Simulation summary

Formula & Space group & Case & Theory & Remark & Result & experiment \\
\hline
Mn(TeO4)(TeO3) & No. 147 & - & r2SCAN+U+rVV10 & - & elastic shear modulus 22 GPa; Young's modulus of elasticity 55 GPa & - \\
Ba3Pt2Te & No. 194 & - & r2SCAN+rVV10 & - & bulk elastic modulus 38 GPa & - \\
Nb4Os4SnSb3 & P-43m & - & DFT-r2SCAN & - & ρ 11.24 g/cc; formation energy with respect to competing phases 15 meV atom⁻¹; cohesive energy per atom 6.08 eV/atom; Fermi-level density of states 0.41 per eV per atom & - \\
ReGaSi & Fdd2 & (010) surface & r2SCAN+rVV10 & - & WF 4.57 eV & - \\
MgAl2SnSb4 & No. 82 & - & r2SCAN+rVV10 & - & formation enthalpy -0.20 eV/atom & - \\
ScIrTe & F-43m & - & DFT-r2SCAN & - & formation enthalpy -1.02 eV/atom & - \\
Rb3Pd9Ge4Si2 & No. 63 & - & DFT-r2SCAN & - & elastic shear modulus 39 GPa; Young's modulus of elasticity 103 GPa & - \\
CoSc5Nb6O24 & No. 2 & - & DFT-r2SCAN & - & mean atomic volume 11.5 A^3/atom & - \\
PrGa2Al2 & No. 139 & H_i & DFT-r2SCAN & 4f moments left out & binding energy E_b of one inserted H atom -0.56 eV; change in cell volume induced by one extra hydrogen atom 2.3 Å^3; H-induced change in net cell magnetic moment (one atom added) 0.00 μ_B & - \\
Mg7AlO7 & No. 123 & - & DFT-r2SCAN & - & net spin moment 0.00 μ_B/atom & - \\
VSb2 & No. 140 & - & DFT-r2SCAN & - & mean atomic volume 20.6 A^3/atom & volume 20.18 Å³/atom (293 K, diffraction) \\
Hf2SiC(21-30) surface & No. 194 & - & DFT-r2SCAN & - & γ_surf 2.14 J m⁻² & - \\
CuGaSiSe4 & No. 82 & - & DFT-HSE06 & - & calculated electronic band gap 1.67 eV & - \\
Sm6MoO12(0001) surface & No. 148 & - & r2SCAN+rVV10 & 4f levels left out & electron affinity χ from a semilocal functional 3.56 eV; semilocal ionization energy 6.03 eV & - \\
Ba6Ga10Al2O23(O2) & No. 1 & - & DFT-HSE06 & - & calculated electronic band gap 4.95 eV & - \\
AgTa3V2O13 & No. 167 & - & r2SCAN+rVV10, for its lowest face & - & E_surf 0.53 J m⁻² & - \\
Ca6Au2Si9 & No. 69 & neutral V_Ca & DFT-r2SCAN & - & vacancy-induced change in total magnetic moment 0.00 μ_B & - \\
ThNiIrGa2 & P4/nmm & - & DFT-r2SCAN & - & formation energy with respect to competing phases 13 meV atom⁻¹; Fermi-level density of states 0.67 per eV per atom & - \\
Ba2SiS4(001) surface & No. 62 & - & DFT-r2SCAN & - & ionization potential 4.72 eV & - \\
Fe7Ge4 & No. 63 & - & DFT-r2SCAN & - & ΔE for the lowest-energy site swap of two unlike atoms 0.71 eV & - \\
monoclinic BaIrO3 & C2/m & - & DFT-r2SCAN & - & mean atomic volume 14.0 A^3/atom & BaIrO3 (Pm-3m): volume 13.79 Å³/atom (diffraction) \\
InH2F5 & No. 11 & - & HSE06+D3 & - & net spin moment 0.00 μ_B/atom & - \\
V2W4O17 & No. 10 & - & DFT-r2SCAN & with most of the surface rearranged & Wulff area ratio A_{hkl}/A_total for the dominant form 50 %; degree of elongation of the equilibrium particle shape 1.42 & - \\
ordered Ge0.6Si0.4 & No. 92 & - & the study of doping limits (r2SCAN+rVV10, against HSE06's band edges) & - & Fermi-level limit for hole doping, measured upward from the top of the valence band -0.61 eV; n-type doping limit below the CBM -0.40 eV; max(n-type doping limit below CBM, p-type doping limit above VBM) -0.40 eV & - \\
Ti3B27O9N25 & No. 1 & - & DFT-r2SCAN & - & net spin moment 0.00 μ_B/atom & - \\
In11P8Te4 & P-42m & - & r2SCAN+rVV10 & with most of the surface rearranged & weighted surface energy of the Wulff shape 0.50 J m⁻²; Wulff area ratio A_{hkl}/A_total for the dominant form 44 %; Wulff shape flatness 1.84; degree of elongation of the equilibrium particle shape 1; Wulff crystal sphericity 0.85; formation energy of a 5-nanometer particle -0.211 eV/atom & - \\
Zn2TiO4 & P4122 & interstitial H & derived from HSE06, and from the study of a defect (r2SCAN, against HSE06's band edges, with one trapped carrier's self-interaction removed), and from the study of a defect (r2SCAN, against HSE06's band edges) & - & ΔE_f(H⁺) for E_F at the donor level of hydrogen 2.02 eV & - \\
Mg3CrGa12As16 & No. 217 & - & r2SCAN+rVV10 & - & mean atomic volume 23.2 A^3/atom & - \\
TiTaMo4 & No. 123 & - & DFT-r2SCAN & - & net spin moment 0.00 μ_B/atom & - \\
Mn2FeN3(10-11) surface & No. 164 & - & DFT-r2SCAN & - & γ_surf 1.33 J m⁻² & - \\
Ti3O4 & No. 2 & - & r2SCAN+U & - & bulk elastic modulus 139 GPa & - \\
Ca2ScRu2 & No. 139 & - & DFT-r2SCAN & - & formation enthalpy -0.05 eV/atom & - \\